| Formula | Space group | System | Theory | Remark | Result | expt. |
|---|---|---|---|---|---|---|
| InAl4PSb4 | I-4 | - | MS2 | doubtful: it includes the strain energy of another functional's geometry | E_f -0.29 eV per atom | - |
| tetragonal BeZn3Se4 | P-4m2 | - | TASK | - | calculated electronic band gap 3.36 eV | - |
| Cu2InGaTe4 | I-42m | +1.5% biaxial strain in the (001) plane, other dimensions held | N12 | - | strain energy Es 3.548 meV/atom; mean biaxial stress (tension positive) 1.481 GPa | - |
| hexagonal Cd2MnS3 | P6_3mc | biaxially strained by +1% in the (11-20) plane | r2SCAN meta-GGA | not the ground state | net magnetization 0.83 Bohr magnetons per atom | - |
| wurtz-stannite Ag2ZnSiS4 | - | biaxially strained by -2% in the (001) plane | HSE06 hybrid DFT | - | calculated minimum vertical band gap 2.604 eV | unstrained Ag2ZnSiS4 (Pc): optical gap 3.28 eV (at an unstated temperature, by diffuse reflectance spectroscopy) |
| orthorhombic Li2CsCl3 | Immm | - | BEEF-vdW | doubtful: the result may have an error that comes from the set-up or the analysis | softest optical mode frequency at q = 0 (negative if unstable) -78.51 cm^-1 | - |
| Ni3B | R-3c | on the lattice of Ni3C | HSE06 hybrid DFT | - | calculated electronic band gap 0.00 eV | unstrained Ni3B (Pnma): band gap 0 eV (a metal, no gap) |
| monoclinic Mg4GeTe3S2 | Cm | constrained to the Mg4GeSe3S2 lattice | r2SCAN meta-GGA | - | softest optical mode frequency at q = 0 (negative if unstable) 43.55 cm^-1 | - |
| cubic LiNbIrGa | F-43m | - | GGA-PBEsol | - | elastic stiffness constant C44 131.2 GPa; polycrystalline Poisson's ratio ν (Hill average) 0.294; longitudinal wave velocity of the polycrystalline aggregate 5.351 km/s; transverse acoustic velocity vT in polycrystalline form 2.889 km/s; Debye temperature from elastic constants 396.9 K | - |
| monoclinic InSe | C2/m | biaxially strained by -1.5% in the (100) plane | PET-MAD-S 1.6+D3(BJ) (machine-learned potential) | doubtful: it relaxed to a cell whose proportions differ from the given one's by over 8%; without LO-TO splitting | top zone-centre optical mode 229 cm^-1 | unstrained InSe (gamma (layered), R3m): highest zone-centre phonon 227 cm⁻¹ (Raman) |
| tetragonal ordered In0.5Al0.5P | P-4m2 | at p = 1 GPa | HSE06 hybrid DFT | - | volumetric change -1.217 % | - |
| Pd7Pb | I4/mmm | - | LDA (VWN) | - | calculated electronic band gap 0.00 eV | - |